Computed values

| Crystal | Space group | Functional | Remark | Formation energy from the elements [eV/atom] | lab value |
|---|---|---|---|---|---|
| CrAs2 | P63/mmc | hybrid DFT (HSE06) | - | 0.3 | - |
| Ti₂VB₆ | No. 191 | DFT (LDA) | - | -1.0 | - |
| Mg₂Pd₃Sb | No. 164 | r2SCAN+D3(BJ)-ATM | - | -0.7 | - |
| Cs₂ThBr₅I | No. 107 | DFT-PBEsol | - | -1.9 | - |
| Sc2NiTl | P4/mmm | hybrid DFT (HSE06) | - | -0.5 | - |
| Ti4CoCu3 | P4mm | DFT-PBEsol | - | -0.1 | - |
| Hf₃WN₄ | No. 65 | DFT (LDA) | - | -1.8 | - |
| ZrReS4 | Cm | rVV10 | - | -1.0 | - |
| Ag₂CaPbCl₆ | No. 146 | DFT (r2SCAN) | - | -1.5 | - |
| Cd2Zn5S5Te2 | R3m | r2SCAN+SOC | - | -0.8 | - |
| Ti₃Mo₅ | No. 38 | r2SCAN+SOC | - | -0.1 | - |
| RbAuO₂ | No. 63 | SevenNet-l3i5 (machine-learned potential) | - | -0.8 | - |
| PdCuGa2 | Fm-3m | AM05 | - | -0.3 | - |
| In₂SnTe | No. 122 | DFT (LDA) | doubtful: it includes the strain energy of another functional's geometry | -0.1 | - |
| ScLiSe₂ | No. 160 | PET-OMAD-S (machine-learned potential) | - | -1.6 | - |
| Nb₃VSe₁₀ | No. 1 | PET-OMat-S (machine-learned potential) | - | -0.5 | - |
| ZrSiC₂ | No. 31 | r2SCAN+SOC | doubtful: it includes the strain energy of another functional's geometry | -0.3 | - |
| ZnCd₃As₄P₄ | No. 1 | DFT (LDA) | - | 0.0 | - |
| copper zinc tin sulfide | No. 121 | r2SCAN+D3(BJ) | doubtful: it includes the strain energy of another functional's geometry | -0.6 | Cu2ZnSnS4 (I-4): formation enthalpy -467.6 kJ/mol, or -0.6058 eV/atom |
| Nb₂Mn₃Sn | No. 166 | r2SCAN+rVV10 | - | 0.0 | - |
| Hf₃MoRu₂ | No. 123 | DFT-PBEsol | - | -0.5 | - |
| Ba₃In₂O₆ | No. 139 | DFT-PBEsol | - | -2.2 | - |
| Sr2SbBr | I41/amd | optB88-vdW | - | -1.7 | - |
| Pr2Ti2O5S2 | I4/mmm | DFT (r2SCAN) | - | -3.2 | - |